Computed values

Sc2Ru3Ni3C2 (P-4m2), -1% biaxial strain in the (001) plane; r²SCAN; theoretical band gap 0.00 eV
rutile tin dioxide (P4₂/mnm), +2% biaxial strain in the (001) plane; PBE+D3(BJ); ΔE vs. the undeformed cell 7.828 meV atom⁻¹; average of the two in-plane principal stresses (tension taken as positive) 4.805 GPa
rhombohedral TaNbC₂ (R-3m); PBEsol; a-axis length 3.144 Å; c-axis lattice parameter 15.40 Å; density ρ 11.25 g/cc; mean nearest-neighbour (NN) spacing 2.218 Å; smallest first-neighbour distance of niobium 2.233 Å; d_max from Nb to its first coordination shell 2.233 Å
delta-niobium nitride; PBEsol; DOS near E_F (about ±0.2 eV) 0.435 states/eV per atom; mean magnitude of the group velocity on the Fermi surface 8.961 10⁵ m/s
Cu3Au-type LiAu₃; PBE; a-axis length 4.077 Å; density ρ 14.65 g/cc; mean nearest-neighbour (NN) spacing 2.883 Å; vs expt.: a = 3.973 Å (diffraction)
monoclinic SnGeSi₄N₈ (Pm), -3% uniaxial strain along [001]; GFN1-xTB (tight binding); V/N 11.5 Å³ per atom
tetragonal NbTaSi₂ (P4/mmm), on the lattice of HfTaSi2; r²SCAN; compression modulus 130 GPa
W2S3Se, sheet, +1.5% uniaxial strain along a shortest lattice vector; r²SCAN (remark: doubtful); ionization potential (IP) 5.54 eV
monoclinic Co₂NiSn₂S₂ (C2/m); PBEsol; formation energy from the elements -0.44 eV atom⁻¹
rhombohedral Cu₄PtNi₂Al (R-3m), at 3 GPa; PBEsol; a-axis length 4.040 Å; c-axis lattice parameter 19.86 Å; density ρ 10.54 g/cc; mean nearest-neighbour (NN) spacing 2.444 Å; smallest first-neighbour distance of platinum 2.497 Å; d_max from Pt to its first coordination shell 2.521 Å
HfTi3Si4 (Pm), +2.4% uniaxial strain along [001]; PBEsol; V/N 15.3 Å³ per atom
rock-salt ScN (Fm-3m), -1.2% uniaxial strain along [110]; AM05; V/N 11.1 Å³ per atom; vs expt.: unstrained ScN (Fm-3m): volume 10.94 Å³/atom (diffraction)
Sn3Si2GeO12 (P2), at 2.5 GPa; PBEsol; average electron effective mass 0.39 m_0
kalsilite (KAlSiO₄) (P6₃), +1% biaxial strain in the (0001) plane; PBEsol; static ε_r 7.4
CoCu4 (P-1); EAM (force field); compression modulus 131 GPa
hexagonal Ge₃Sn₃N₈ (P-6); PET-OMat-S (machine-learned potential); stiffness matrix element C44 43.37 GPa; ν (Hill average) 0.270; Vickers hardness H_V from an empirical formula 7.698 GPa; polycrystalline P-wave velocity 5.399 km s⁻¹; transverse acoustic velocity v_T in polycrystalline form 3.030 km s⁻¹; Debye temperature (elastic) 410.2 K
orthorhombic zirconium titanate (Pmn2₁), +6.75% shear strain between [100] and [010]; HSE06+D3(BJ); theoretical band gap 4.97 eV; vs expt.: unstrained ZrTiO4 (alloy, Pbcn): band gap 3.65 eV (diffuse reflectance at room temperature)
orthorhombic Ti₃Nb (Imm2), -1% biaxial strain in the (100) plane; PBE; DOS near E_F (about ±0.2 eV) 1.266 states/eV per atom; mean magnitude of the group velocity on the Fermi surface 2.698 10⁵ m/s; ΔE vs. the undeformed cell 3.226 meV atom⁻¹; average of the two in-plane principal stresses (tension taken as positive) -2.549 GPa
tetragonal lanthanum dicarbide (I4/mmm), -0.8% uniaxial strain along [001]; PBEsol (remark: without LO-TO splitting); top zone-centre optical mode 1669 1/cm
trigonal Hf₂SSe₃ (P3m1); HSEsol; theoretical band gap 0.89 eV; vs expt.: Hf2SSe3 (alloy, P-3m1): band gap 1.35 eV (300 K, optical absorption edge)
Ga5InN6 (R3); r²SCAN; formation energy from the elements -0.53 eV atom⁻¹
RbScO2 (P63/mmc), -4.5% biaxial strain in the (0001) plane, other dimensions held; HSEsol; theoretical minimum direct energy gap 5.575 eV
trigonal GaAlN₂ (P3m1), P3m1 order with 17% unlike pairs; GLLB-SC; theoretical band gap 4.21 eV
zinc-blende cadmium telluride, at 4 GPa; PBEsol; theoretical band gap 0.89 eV; vs expt.: CdTe (zincblende, F-43m) at ambient pressure: band gap 1.43 eV (298 K)